Computed values

Task: estimate the PBEsol result for LaMgZn (P-62m, #189).
Answer: volume per atom 24.2 A^3/atom

When Sc2Pt (Pnma) is measured, the volume is 20.24 Å³/atom (diffraction).
Q: What does r2SCAN give for Sc2Pt (Pnma, #62)?
A: The volume per atom is 20.4 A^3/atom.

In the lab, LiOH (P4/nmm) shows a volume of 9.08 Å³/atom (diffraction).
Q: What does r2SCAN give for LiOH (P4/nmm)?
A: The volume per atom is 8.8 A^3/atom.

Task: estimate the PBEsol result for LiNiAl5 (P4/mmm).
Answer: volume per atom 15.3 A^3/atom

When ZrH (P42/mmc) is measured, the volume is 13.01 Å³/atom (diffraction).
Task: estimate the r2SCAN result for rock-salt zirconium monohydride (Fm-3m, #225).
Answer: volume per atom 12.1 A^3/atom

Task: estimate the r2SCAN+rVV10 result for K2BaAs4S10 (P1, #1).
Answer: volume per atom 27.8 A^3/atom

Q: What does r2SCAN give for K3BaMgAu (P4/nmm, #129)?
A: The volume per atom is 53.2 A^3/atom.

Q: What does r2SCAN+rVV10 give for CsCoTi2O6 (Immm, #71)?
A: The volume per atom is 13.9 A^3/atom.

Q: What does r2SCAN+rVV10 give for AgSn4Te4I (P3m1, #156)?
A: The volume per atom is 32.6 A^3/atom.

Q: What does r2SCAN+D4 give for Lu2CCl2 (R-3m, #166)?
A: The volume per atom is 20.3 A^3/atom.

Q: What does r2SCAN+rVV10 give for potassium germanium tribromide (KGeBr3) (Pna21, #33)?
A: The volume per atom is 32.1 A^3/atom.

Q: What does r2SCAN give for Zr3Fe8Cd (R3m, #160)?
A: The volume per atom is 14.7 A^3/atom.

In experiments on YSi2 (P6/mmm), the volume is 17.71 Å³/atom (diffraction).
Q: What does r2SCAN give for yttrium disilicide (YSi2) (P6/mmm, #191) (nonmagnetic calculation)?
A: The volume per atom is 19.1 A^3/atom.

Q: What does r2SCAN give for Zr3C2 (R-3c, #167)?
A: The volume per atom is 15.5 A^3/atom.

Q: What does LDA give for tungsten dioxydifluoride (WO2F2) (Cmcm, #63)?
A: The volume per atom is 12.2 A^3/atom.

Q: What does r2SCAN give for BaO (P63/mmc)?
A: The volume per atom is 21.1 A^3/atom.

Task: estimate the r2SCAN+rVV10 result for Al2TeO6 (P312).
Answer: volume per atom 9.5 A^3/atom

In experiments on MnTe (P63/mmc), the volume is 25.70 Å³/atom (300 K, diffraction).
Q: What does r2SCAN+rVV10 give for hexagonal manganese monotelluride?
A: The volume per atom is 24.0 A^3/atom.

Measurements on Ca2NH (Fd-3m) find a volume of 16.28 Å³/atom (293 K, diffraction).
Task: estimate the r2SCAN result for dicalcium nitride hydride (Ca2NH) (R-3m, #166).
Answer: volume per atom 16.0 A^3/atom

Q: What does r2SCAN give for MoRuGe (Pnma, #62)?
A: The volume per atom is 14.8 A^3/atom.

Task: estimate the r2SCAN+D4 result for Bi2IBr (C2/m).
Answer: volume per atom 38.9 A^3/atom

Experiment gives ZrB12 (Fm-3m) a volume of 7.82 Å³/atom (293 K, diffraction).
Q: What does r2SCAN give for zirconium dodecaboride (ZrB12) (Fm-3m, #225)?
A: The volume per atom is 7.8 A^3/atom.

Experiment gives RhPb (P6/mmm) a volume of 20.61 Å³/atom (diffraction).
Q: What does r2SCAN give for RhPb (P63/mmc, #194)?
A: The volume per atom is 20.6 A^3/atom.

As measured, K2GeF6 (P-3m1) has a volume of 14.13 Å³/atom (diffraction).
Q: What does r2SCAN give for trigonal potassium germanium fluoride?
A: The volume per atom is 14.0 A^3/atom.